Simulation summary

GGA-PBEsol predicts that CsRbCl2 (P4/mmm) has a V/N of 31.8 Å³ per atom. LDA gives Ti5Nb2N7 (C2/m) (C2/m atomic arrangement with 48% mixed pairs) a V/N of 9.5 Å³ per atom. PET-MAD-S 1.6 (machine-learned potential) gives ordered Sn0.5Ge0.5 (Imm2) ((100) plane strained biaxially by -1.2%) a V/N of 28.6 Å³ per atom. GFN1-xTB (tight binding) gives ordered Ge0.9Si0.1 (I-4m2) a V/N of 24.1 Å³ per atom. MACE-MPA-0 (machine-learned potential) predicts that NiSn4 (Ccce) has a V/N of 23.3 Å³ per atom. GGA-PBEsol predicts that Cs2AgBiCl6 double perovskite (Fm-3m) has a V/N of 30.4 Å³ per atom. Measurements on it find a volume of 31.43 Å³/atom (293 K, diffraction). GGA-PBEsol predicts that ordered Sn0.5Ge0.5Te (R-3m) ((0001) plane strained biaxially by +0.8%) has a V/N of 28.6 Å³ per atom. PET-MAD-S 1.6 (machine-learned potential) gives CuSbTe2 (R3m) (P = 6 GPa) a V/N of 23.7 Å³ per atom. GGA-PBE predicts that GaBP2 (P-4m2) (Pmm2 order with 67% unlike pairs) has a V/N of 15.9 Å³ per atom. PET-OMAD-S (machine-learned potential) gives AlCu (Pm-3m) (P = 8 GPa) a V/N of 12.2 Å³ per atom. In experiments on AlCu (C2/m) at ambient pressure, the volume is 14.03 Å³/atom (diffraction). SevenNet-0+D3(BJ) (machine-learned potential) predicts that NaLaZr2O6 (Pmma) (Pmma atomic arrangement with 67% mixed pairs) has a V/N of 13.7 Å³ per atom. GGA-PBEsol predicts that Ag3Sb (Pm-3m) (P = 5 GPa) has a V/N of 17.8 Å³ per atom. In experiments on Ag3Sb (Pmm2) at ambient pressure, the volume is 18.69 Å³/atom (diffraction). GGA-PBEsol predicts that Ge3Hf3N8 (P-6) has a V/N of 14.6 Å³ per atom. GGA-PBEsol gives K2NaSbCl6 (Fm-3m) a V/N of 29.5 Å³ per atom. SevenNet-0 (machine-learned potential) predicts that LuScTa2O8 (Cm) has a V/N of 13.2 Å³ per atom. LDA predicts that Co2PCl (R3m) (P = 1 GPa) (remark: doubtful: it relaxed to a cell whose proportions differ from the given one's by over 8%) has a V/N of 14.7 Å³ per atom. SevenNet-0 (machine-learned potential) gives CrTiHfN3 (P3m1) ((0001) plane strained biaxially by -1%) a V/N of 10.2 Å³ per atom. GGA-PBEsol gives ZrTeO4 (Cmmm) a V/N of 13.5 Å³ per atom. PET-OMat-S+D3(BJ) (machine-learned potential) predicts that WMoS2Se2 (Pm) has a V/N of 18.7 Å³ per atom. PET-OMat-S (machine-learned potential) predicts that BiSi2NbO8 (I-4m2) has a V/N of 11.9 Å³ per atom. GGA-PBE gives Ga2InN3 (P-3m1) (uniaxial strain ε = -2% along [11-20]) a V/N of 10.8 Å³ per atom. MACE-MPA-0 (machine-learned potential) predicts that Ru5Pt3Ni2 (P2/m) has a V/N of 13.9 Å³ per atom. LDA predicts that ordered Cd0.5Zn0.5S (P63mc) ((10-10) plane strained biaxially by -1%) has a V/N of 21.2 Å³ per atom. GGA-PBEsol predicts that Co2Pt2VGe (P-6m2) (remark: doubtful) has a V/N of 13.4 Å³ per atom. GGA-PBEsol gives PtAgRhAl (Pmmm) a V/N of 14.6 Å³ per atom. GGA-PBE gives Ba2TiTaO6 (P4/mmm) (-1% biaxial strain in the (001) plane) a V/N of 13.4 Å³ per atom. MACE-MPA-0 (machine-learned potential) gives KAlTe2 (I4/mcm) a V/N of 33.8 Å³ per atom. LDA gives NaAs (P212121) (P = 4 GPa) a V/N of 20.5 Å³ per atom. r²SCAN+rVV10 gives ordered Mg0.25Zn0.75O (P-4m2) (uniaxial strain ε = +3% along [110]) a V/N of 11.7 Å³ per atom. PET-OMAD-S (machine-learned potential) predicts that Pd2BiSb (P-6m2) has a V/N of 21.1 Å³ per atom. r²SCAN predicts that NbVN2 (Imm2) has a V/N of 9.8 Å³ per atom. PBEsol+D3 predicts that In3P2As (Cm) (Cm atomic arrangement with 50% mixed pairs) has a V/N of 26.3 Å³ per atom.